Calculated properties

revPBE0 predicts that In7As2Sb5 (R3m) (-0.75% uniaxial strain along [11-20]) has a theoretical E_gap of 0.37 eV.

DFT (PBEsol) predicts that orthorhombic ZrRhNiCu (Pmmm, no. 47) ([001] axis strained uniaxially by +4.5%) has a theoretical E_gap of 0.00 eV.

HISS predicts that hexagonal TiCoSi (P-62m, no. 189) has a theoretical E_gap of 0.00 eV.

DD-r2SCANH predicts that ZnWO4 (P2/c) (+2.4% uniaxial strain along [001], other dimensions held) has a theoretical E_gap of 5.04 eV.

B3PW91 gives Al6As5Sb (Pmm2) (on the lattice of Ga6As5Sb) a theoretical E_gap of 1.99 eV.

r2SCAN+D3(BJ)-ATM gives Cd6S5Se (R3m) a theoretical E_gap of 1.22 eV.

DFT (PBEsol) predicts that tetragonal Mo2IrZn (P4/mmm, no. 123) (cell parameters taken from Fe2IrZn) has a theoretical E_gap of 0.00 eV.

HSE06 hybrid DFT gives CdHg2Cu2Te5 (R3m) a theoretical E_gap of 0.00 eV.

TM gives Mo2Ge (P-31m) a theoretical E_gap of 0.00 eV.

GW (G₀W₀@r2SCAN) predicts that trigonal KNaTiF6 (P312, no. 149) has a theoretical E_gap of 9.91 eV.

r2SCANh gives rhombohedral Mg5S3SeTe (R3m, no. 160) a theoretical E_gap of 2.42 eV.

HSE06 hybrid DFT predicts that tetragonal silicon disulfide (biaxially strained by -1.6% in the (100) plane) has a theoretical E_gap of 4.10 eV.

DFT-LDA gives HgTa2O6 (Imm2) a theoretical E_gap of 1.86 eV.

DFT (PBEsol) predicts that Zr4CN3 (P2/m) has a theoretical E_gap of 0.00 eV.

PBE0+SOC predicts that hexagonal ScAuO2 (P63/mmc, no. 194) has a theoretical E_gap of 3.40 eV.

HSE06 hybrid DFT predicts that tetragonal Fe4Pd5 (I4/mmm, no. 139) (remark: doubtful: it relaxed to a cell whose proportions differ from the given one's by over 8%) has a theoretical E_gap of 0.00 eV.

DFT-LDA predicts that rhombohedral ScGaAl2N4 (R3m, no. 160) (biaxially strained by +0.75% in the (0001) plane) has a theoretical E_gap of 2.79 eV.

HSE06 hybrid DFT gives CaBi2HfO6 (R3) (-1.2% biaxial strain in the (0001) plane) a theoretical E_gap of 4.35 eV.

r2SCAN-L predicts that B20 PtAl (P213, no. 198) ([111] axis strained uniaxially by +1.2%) has a theoretical E_gap of 0.00 eV. Experimentally, unstrained PtAl (P213) has a band gap of 0 eV (a metal, no gap).

HSE06 hybrid DFT predicts that rhombohedral Mg2Hg3OTe4 (R3m, no. 160) has a theoretical E_gap of 0.00 eV.

DFT (PBEsol) gives TiMo7 (P4/mmm) (-3% biaxial strain in the (001) plane, other dimensions held) a theoretical E_gap of 0.00 eV.

HSE06 hybrid DFT gives tetragonal Ni2Cu2Al (I4/mmm, no. 139) (biaxially strained by -2% in the (001) plane) (remark: doubtful: it relaxed to a cell whose proportions differ from the given one's by over 8%) a theoretical E_gap of 0.00 eV.

HSE06 hybrid DFT predicts that tetragonal MgBi2O6 (P42/mnm, no. 136) (uniaxial strain ∥ [001]: +3%, transverse dimensions constant) has a theoretical E_gap of 0.73 eV. In experiments on unstrained MgBi2O6 (P42/mnm), the optical gap is 1.61 eV (diffuse reflectance).

mTASK predicts that monoclinic ZnN6 (C2, no. 5) ([100] axis strained uniaxially by +2%) has a theoretical E_gap of 4.69 eV.

LC-ωPBE gives cubic NaCdP (F-43m, no. 216) (cell parameters taken from NaCdAs) a theoretical E_gap of 4.99 eV.

OFR2 gives monoclinic YAuSO (Cm, no. 8) a theoretical E_gap of 1.55 eV.

MS-B86bl predicts that cubic LiTiPtAl (F-43m, no. 216) has a theoretical E_gap of 1.13 eV.

HSE06 hybrid DFT predicts that monoclinic SrZn2Ge2 (C2/m, no. 12) has a theoretical E_gap of 0.00 eV. In experiments on SrZn2Ge2 (I4/mmm), the band gap is 0 eV (metallic, no gap).

r2SCAN+D3(BJ) gives tetragonal Bi2OS2 (P4/nmm, no. 129) (biaxially strained by -3% in the (110) plane) a theoretical E_gap of 0.88 eV. Experiment gives Bi2OS2 (P4/nmm) an optical gap of 0.99 eV (from a Tauc plot that assumes a direct transition, at an unstated temperature, by diffuse reflectance, on a powder).

DFT (PBEsol) gives cubic CaAg2La (Fm-3m, no. 225) a theoretical E_gap of 0.00 eV.

HSE06 hybrid DFT predicts that Ni6Ge2Si (P-62m) (-2% biaxial strain in the (0001) plane) has a theoretical E_gap of 0.00 eV.

DFT (PBEsol) gives rhombohedral KPrS2 (R-3m, no. 166) a theoretical E_gap of 0.00 eV.